Calculated properties

rVV10 predicts that AsI4Sb3Te4 (No. 8) (remark: without LO-TO splitting) has a highest Γ-point phonon frequency of 175 cm^-1.
r2SCAN+D3(BJ) predicts that 3R-NbS2 (No. 160) has a D_calc of 4.471 g/cm3, a mean distance to the closest neighbouring atom of 2.472 Å, a cell parameter a of 3.333 Å, a cell length c of 18.19 Å and a mean distance between the sulfur site and the 3 closest atoms of 2.472 Å. As measured, it has a density of 4.4 g/cm³ (rhombohedral, 298 K) and a = 3.33, c = 17.81 Å (3R).
AM05 gives B2CrMn (No. 38) an average DOS within approximately ±0.2 eV of the Fermi level of 0.721 states/eV per atom, a mean Fermi speed of 2.633 10⁵ m/s, a near-EF spin polarization of 18.34 % and a highest spin moment of any atom of 1.745 Bohr magnetons.
HSE06 predicts that Au7Cu (No. 225) has a theoretical bandgap of 0.00 eV.
r²SCAN gives Ga2N4SnZn (No. 6) an electron effective mass m* of 0.11 m₀.
optB88-vdW predicts that CaGe4Mn4Sr (No. 65) (remark: doubtful: it includes the strain energy of another functional's geometry) has a formation energy from the elements of -0.25 eV atom⁻¹.
SevenNet-0+D3(BJ) (machine-learned potential) gives NaNbSe3 (R-3) a min. optical phonon freq. at Γ (imag. as negative) of 39.46 cm^-1.
PET-OMat-S (machine-learned potential) predicts that β-BW (No. 63) (+1.2% uniaxial strain along [010]) (remark: without LO-TO splitting) has a highest Γ-point phonon frequency of 635 cm^-1.
N12 gives Br4InNa2Tl (No. 10) an orientationally averaged effective hole mass (harmonic average) of 0.859 m₀, a polycrystalline shear modulus in the Voigt-Reuss-Hill approximation of 8.01 GPa, a polycrystalline Young's modulus (Hill) of 21.01 GPa, a Poisson's ratio (Voigt–Reuss–Hill average) of 0.313 and a polycrystalline longitudinal sound velocity of 2.546 km s⁻¹.
OFR2 gives BaCuSn (No. 187) a formation energy from the elements of -0.43 eV atom⁻¹.
TASK gives In2SSe2 (No. 109) an orientationally averaged effective hole mass (harmonic average) of 0.615 m₀.
r2SCAN+SOC predicts that NbRhPtAg (I-4m2) has an average DOS within approximately ±0.2 eV of the Fermi level of 0.413 states/eV per atom and a mean Fermi speed of 5.615 10⁵ m/s.
r2SCAN+D4 predicts that AlGa3PSb3 (No. 8) has a mean atomic volume of 26.3 A^3/atom.
vdW-DF2 predicts that AlAs3Ga2InSb (No. 8) (+2% biaxial strain in the (100) plane, other dimensions held) has an E_strained − E_unstrained of 7.139 meV atom⁻¹ and an average in-plane normal stress (+ tensile, − compressive) of 1.924 GPa.
LDA predicts that TaVNi6 (Cmmm) (+3% uniaxial strain along [100]) has an average DOS within approximately ±0.2 eV of the Fermi level of 0.573 states/eV per atom.
HSE06 gives GeSi5 (No. 4) a theoretical bandgap of 1.58 eV.
HSE06 predicts that BaMgAu2 (R-3m) has a mean atomic volume of 27.4 A^3/atom.
HSE06 predicts that Cd5HgS4Te2 (P1) has a theoretical Eg (direct) of 1.147 eV.
PBEsol gives Cd2HgSe4Zn (No. 156) a c44 of 14.46 GPa, a Poisson's ratio (Voigt–Reuss–Hill average) of 0.360, a polycrystalline longitudinal sound velocity of 3.479 km s⁻¹, a transverse acoustic velocity vT in polycrystalline form of 1.628 km s⁻¹ and a Debye temperature from elastic constants of 182.4 K.
r2SCAN+SOC gives AuCuLu10 (No. 139) an average DOS within approximately ±0.4 eV of the Fermi level of 1.194 states/eV per atom.
optB88-vdW gives Ge5C3 (I-42m) a theoretical bandgap of 0.32 eV.
r2SCAN+D3(BJ)-ATM predicts that Ba2O5RbTa (No. 71) (remark: doubtful: it includes the strain energy of another functional's geometry) has a formation energy from the elements of -2.96 eV atom⁻¹.
mTASK gives chalcopyrite AgGaSe2 (No. 122) a theoretical bandgap of 1.55 eV. In the lab, it shows a band gap of 1.8 eV (chalcopyrite, 298 K).
PET-OMat-S (machine-learned potential) gives CuS2Y (No. 10) a polycrystalline shear modulus in the Voigt-Reuss-Hill approximation of 35.52 GPa, a polycrystalline Young's modulus (Hill) of 90.54 GPa, a Poisson's ratio (Voigt–Reuss–Hill average) of 0.274, a polycrystalline longitudinal sound velocity of 5.104 km s⁻¹, a transverse acoustic velocity vT in polycrystalline form of 2.846 km s⁻¹ and a Debye temperature from elastic constants of 344.7 K.
r²SCAN gives LiAgSc2Se3Te (P1) a theoretical bandgap of 1.88 eV.
r²SCAN gives rock-salt BaO (No. 225) (remark: without LO-TO splitting) a highest Γ-point phonon frequency of 105 cm^-1. When BaO (Fm-3m) is measured, the highest zone-centre phonon is 146 cm⁻¹ (infrared TO mode).
r²SCAN gives RbVOBr4 (C2) (remark: doubtful) an orientationally averaged effective hole mass (harmonic average) of 4.977 m₀.
PBEsol predicts that As3Ga3InP (No. 38) has a formation energy from the elements of -0.27 eV atom⁻¹.
HSE06 predicts that CdCN2 (I-4m2) has a theoretical Eg (direct) of 4.326 eV.
r²SCAN gives B2 MnPd (+1.8% shear strain between [110] and [001]) (remark: not the ground state) a min. optical phonon freq. at Γ (imag. as negative) of 196.8 cm^-1.
rVV10 predicts that Br6Cu2Te (No. 148) has an electron effective mass m* of 0.47 m₀.
HSE06 predicts that SrCuSeF (P4/nmm) (-1% uniaxial strain along [110]) has a mean atomic volume of 18.4 A^3/atom. Experiment gives unstrained SrCuSeF (P4/nmm) a volume of 18.25 Å³/atom (diffraction).